DFT results

AgAuY2O4 (P-6m2, hexagonal); MACE-MPA-0 (machine-learned potential) (remark: without LO-TO splitting); ω_max(Γ) 636 1/cm
GeSi3O8 (Immm); PET-OMat-S (machine-learned potential) (remark: without LO-TO splitting); ω_max(Γ) 877 1/cm
ZrGa2-type TiAl2, +2.25% uniaxial strain along [001], other dimensions held; MEAM (force field) (remark: without LO-TO splitting); ω_max(Γ) 356 1/cm
SiGe (Pmma, orthorhombic), -1% biaxial strain in the (100) plane; PBE (remark: without LO-TO splitting); ω_max(Γ) 471 1/cm [measured: Si0.5Ge0.5 (diamond-type random alloy, Fd-3m): highest zone-centre phonon 490 cm⁻¹ (film, 300 K, Raman scattering)]
Bi5SbTe6 (P3m1, trigonal); GFN1-xTB (tight binding) (remark: without LO-TO splitting); ω_max(Γ) 196 1/cm
GaBNSb (Pmn21, orthorhombic); PBEsol (remark: without LO-TO splitting); ω_max(Γ) 908 1/cm
3C-SiC (F-43m); vdW-DF-cx (remark: without LO-TO splitting); ω_max(Γ) 803 1/cm [measured: highest zone-centre phonon 797.5 cm⁻¹ (3C (zinc blende), 292 K, FTIR reflectance)]
L12 NbRu3 (Pm-3m), -0.8% biaxial strain in the (001) plane; CHGNet 0.3.0 (machine-learned potential) (remark: without LO-TO splitting); ω_max(Γ) 118 1/cm
Ti2ZnSn (Pmmm, orthorhombic), at 6 GPa; PBEsol (remark: without LO-TO splitting); ω_max(Γ) 287 1/cm
CdZnSeTe (P3m1, trigonal); PBEsol (remark: without LO-TO splitting); ω_max(Γ) 206 1/cm
PbAl2SnO6 (Fm-3m, cubic); PET-OMat-S (machine-learned potential) (remark: without LO-TO splitting); ω_max(Γ) 756 1/cm
Nb3Si4As2 (C222, orthorhombic); PET-OMat-S (machine-learned potential) (remark: without LO-TO splitting); ω_max(Γ) 377 1/cm
ZnO (F-43m); PBE (remark: without LO-TO splitting); ω_max(Γ) 361 1/cm [measured: ZnO (P63mc): highest zone-centre phonon 551.7 cm⁻¹ (single crystal, 10 K, inelastic neutron scattering)]
HfSi5C4Ge2 (Pmm2, orthorhombic); GFN1-xTB (tight binding) (remark: without LO-TO splitting); ω_max(Γ) 741 1/cm
rock-salt ScN (Fm-3m), on the lattice of HfN; SevenNet-l3i5 (machine-learned potential) (remark: without LO-TO splitting); ω_max(Γ) 294 1/cm [measured: ScN (Fm-3m): highest zone-centre phonon 340.7 cm⁻¹ (film, spectroscopic ellipsometry)]
YN (Fm-3m, cubic), on the lattice of LuN; PBEsol (remark: without LO-TO splitting); ω_max(Γ) 246 1/cm
ScNiBi (F-43m), on the lattice of ScNiSb; r²SCAN (remark: without LO-TO splitting); ω_max(Γ) 249 1/cm
Au6CdZrSe6 (R3, rhombohedral); PET-MAD-S 1.6 (machine-learned potential) (remark: without LO-TO splitting); ω_max(Γ) 238 1/cm
TaNb2C3 (P-3m1, trigonal); PET-OMAD-S (machine-learned potential) (remark: without LO-TO splitting); ω_max(Γ) 666 1/cm
GaAlSbBi (P3m1, trigonal); PBE (remark: without LO-TO splitting); ω_max(Γ) 299 1/cm
Ti2RuCu (P4mm); PET-OMat-S (machine-learned potential) (remark: without LO-TO splitting); ω_max(Γ) 294 1/cm
CrF2 (P21/c, monoclinic), +2.4% biaxial strain in the (100) plane, other dimensions held; PBE+D3(BJ) (remark: without LO-TO splitting); ω_max(Γ) 464 1/cm
TiLi2Al (Fm-3m, cubic); RPBE (remark: without LO-TO splitting); ω_max(Γ) 466 1/cm
InAlP2 (P-4m2, tetragonal); PBE (remark: without LO-TO splitting); ω_max(Γ) 399 1/cm